Calculated properties

tetragonal Ba$_2$RuFeO$_6$ (I4/mmm) was studied in SOGGA, where its DOS within ~0.4 eV of E$_F$ equals 0.534 states/eV per atom, its spin polarisation near the Fermi level equals 45.48 % and its highest spin magnetic moment among all atomic sites equals 3.735 μ_B.

In the lab, unstrained CuMoO4 (P-1) shows a volume of 11.13 Å³/atom (diffraction). Within PBEsol, copper(II) molybdate-III (P$\bar{1}$) (+2% isotropic strain within the (001) plane) (remark: doubtful) is found to have an average volume per atom of 11.1 A^3/atom.

Within PBEsol, orthorhombic CoPt$_2$AgAl$_4$ (Pmmm) is found to have a DOS within ~0.2 eV of E$_F$ of 0.397 states/eV per atom, a spin polarisation near the Fermi level of -15.28 % and a highest spin magnetic moment among all atomic sites of 0.681 μ_B.

Within r2SCAN, tetragonal BiPOS$_2$ (P4/nmm) (at 1 GPa) is found to have a theoretical bandgap of 0.00 eV.

Measurements on GaS (3-layer polytype, R-3m) at ambient pressure find a = 3.605, c = 23.45 Å (powder X-ray diffraction). Measurements on GaS (hexagonal, P63/mmc) at ambient pressure find a density of 3.75 g/cm³. Within HSE06+D3, rhombohedral gallium(II) sulfide (R$\bar{3}$m) (at 1 GPa) is found to have a lattice parameter along the a axis of 3.569 Å, a cell parameter along the c axis of 23.02 Å, a calculated density of 3.992 g/cm^3, a mean nearest-neighbor separation of 2.320 Å, a shortest Ga–neighbor distance in the first coordination shell of 2.320 Å and a longest Ga bond length in the first coordination shell of 2.438 Å.

Within MS0, BaAg2GaSe4 (I-42m) is found to have a DOS within ~0.2 eV of E$_F$ of 0.361 states/eV per atom.

Within LDA, trigonal Ba$_3$Mg$_2$Cu$_2$Sb$_4$ (P$\bar{3}$m1) is found to have an average volume per atom of 28.5 A^3/atom.

orthorhombic CaCdCu$_4$O$_6$ (Pmm2) (+1% isotropic strain within the (001) plane) was studied in MS-PBEl, where its reflectance (589 nm) equals 19.16 %, its index of refraction at 589 nm equals 1.983, its 589 nm extinction coefficient equals 0.955, its index of refraction at 193 nm equals 1.805 and its 193 nm extinction coefficient equals 1.041.